Within HSE, the (110) facet of tetragonal Cu1 Fe2 Hf3 (P4/mmm) (film thickness 6.6 Å) is found to have a D(E) averaged from about 0.2 eV below to about 0.2 eV above E_F of 0.596 states/eV per atom.
Within rMS-RPBEl, rhombohedral Cr4 V3 (R-3) is found to have a D(E) averaged from about 0.4 eV below to about 0.4 eV above E_F of 0.863 states/eV per atom.
Within GGA-PBEsol, Sc4AuSe3 (P2/c) (remark: without LO-TO splitting) is found to have a top zone-centre optical mode of 242 cm^-1.
A two-dimensional (2D) nanosheet of monoclinic ordered PtSe1.5Te0.5 (P2_1/m) (1 monolayer) was studied in DFT-LDA, where its calculated E_g equals 0.35 eV.
The (001) facet of orthorhombic Au2 Ba1 Se4 Si1 (I222) (film thickness 4.1 Å) was studied in HSE, where its mean NN distance equals 2.515 Å, its slab thickness between the outermost nuclei equals 2.952 Å and its shortest nearest-neighbor distance equals 2.325 Å.
Au replacing Ir (AuIr) (next to 6 Ir, 2 Ru and 5 Si) in orthorhombic Ir3 Ru1 Si2 (Pmc2_1) (sublattice concentration 1/12) was studied in GGA-PBEsol, where its D(E) averaged from about 0.4 eV below to about 0.4 eV above E_F equals 0.506 states/eV per atom.
Within r²SCAN, hexagonal K2 Na1 P1 (P6_3mc) is found to have a mean atomic volume of 31.5 Å³ per atom.
Cd substituting for Zn (6-fold site) in ScZn2 (P63/mmc) (1 in 24) was studied in r²SCAN+SOC (remark: doubtful: it includes the strain energy of another functional's geometry), where its ΔE_sub equals 0.43 eV.
Within PET-MAD-S 1.6 (machine-learned potential), Ga replacing Zn (GaZn) in tetragonal As4 Be1 Si2 Zn1 (I-4) (sublattice concentration 1/4) is found to have a ΔE_sub of 0.21 eV.
MnP-type zirconium monotelluride (Pnma) was studied in HSE, where its mean atomic volume equals 24.2 Å³ per atom. In the lab, it shows a volume of 24.20 Å³/atom (293 K, diffraction).
Within optB88-vdW, monoclinic Pt1 Se3 Ta1 Te1 (Cm) (remark: doubtful: it includes the strain energy of another functional's geometry) is found to have an E_f of -0.44 eV/atom.
Within r²SCAN+D3(BJ)-ATM, a neutral Se monovacancy (VSe) (site 5 of 5) in trigonal ordered Hf0.8Ti0.2Se2 (P-3m1) (relative to the pure elements, supercell of 45 atoms) (remark: doubtful: it includes the strain energy of another functional's geometry) is found to have a formation enthalpy of 4.03 eV.
Within rVV10, a two-dimensional (2D) nanosheet of monoclinic SnSe (tin(II) selenide) (P2_1/m) (layer count 4) (remark: doubtful: the cells may differ in a second way, such as a distortion that only some of them made, so their differences needn't come from the stated change) is found to have an electron band mass of 0.12 mₑ.
The (001) surface of Ir6NiGa5 (Immm) (19.1 Å film) was studied in GGA-PBEsol, where its mean NN distance equals 2.550 Å, its slab thickness between the outermost nuclei equals 17.57 Å and its shortest nearest-neighbor distance equals 2.482 Å.
Within r²SCAN, the (001) facet of tetragonal Hg1 P2 (P4_32_12) (film thickness 9.8 Å) is found to have an electron affinity (EA) of 3.44 eV.
A neutral Ta-on-W antisite in TaWMoSi6 (I4mm) (36-atom cell, from the pure elements) was studied in r²SCAN+SOC, where its formation enthalpy equals -0.26 eV.